We ran r2SCAN meta-GGA on the tantalum niobium boride TaNb$_{2}$B$_{6}$ (R-3m) and found that its ρ$_{calc}$ is 8.664 g/cc, its mean nearest-neighbor separation is 2.002 angstrom, its unit cell dimension a is 5.363 angstrom, its lattice constant c is 9.963 angstrom and its average of the 12 shortest interatomic distances from the Ta site is 2.439 angstrom. We ran PET-OMat-S (machine-learned potential) on TaW2Mo5 (I4/mmm) and found that its ΔH$_{f}$ is -0.07 eV atom⁻¹. When CuPN2 (I-42d) is calculated with r2SCAN+D3(BJ), the static dielectric constant ε$_{0}$ is 10.2. When As1 Ba1 Be2 P1 (I4mm) is calculated with r2SCAN meta-GGA, the theoretical minimum vertical band gap is 0.514 eV. We ran DFT (PBEsol) on As1 Bi1 O6 Sr1 (P312) and found that its minimum optical phonon frequency ω$_{min}$ at the Γ point (imaginary modes negative) is 106.7 cm-1. When Cd3 S1 Se1 Te1 (Cm) is calculated with r2SCAN+D4 (remark: doubtful: it includes the strain energy of another functional's geometry), the ΔH$_{f}$ is -0.68 eV atom⁻¹. Measurements on VPt (P4/mmm) find a volume of 14.08 Å³/atom (diffraction). When B19 VPt (Pmma) is calculated with DFT (PBEsol), the atomic volume is 13.8 Å3/atom. When Pt1 S6 Se1 Te1 (Cm) is calculated with rev-vdW-DF2, the atomic volume is 22.1 Å3/atom. When unstrained BeSe (F-43m) is measured, the band gap is 4.2 eV. When BeSe (P42/mnm) (+2% uniaxial strain along [001]) is calculated with PBEsol0, the theoretical energy gap is 4.29 eV. When the magnesium tin phosphide MgSnP$_{2}$ (I-42d) is calculated with r2SCAN+D3(BJ)-ATM, the static dielectric constant ε$_{0}$ is 10.5. We ran DFT-LDA on As2 In6 P1 Sb3 (C2) (remark: doubtful: it includes the strain energy of another functional's geometry) and found that its ΔH$_{f}$ is -0.14 eV atom⁻¹. We ran DFT (PBEsol) on Al3 Cu2 Ni1 Sc1 Y2 (Amm2) and found that its atomic volume is 17.6 Å3/atom.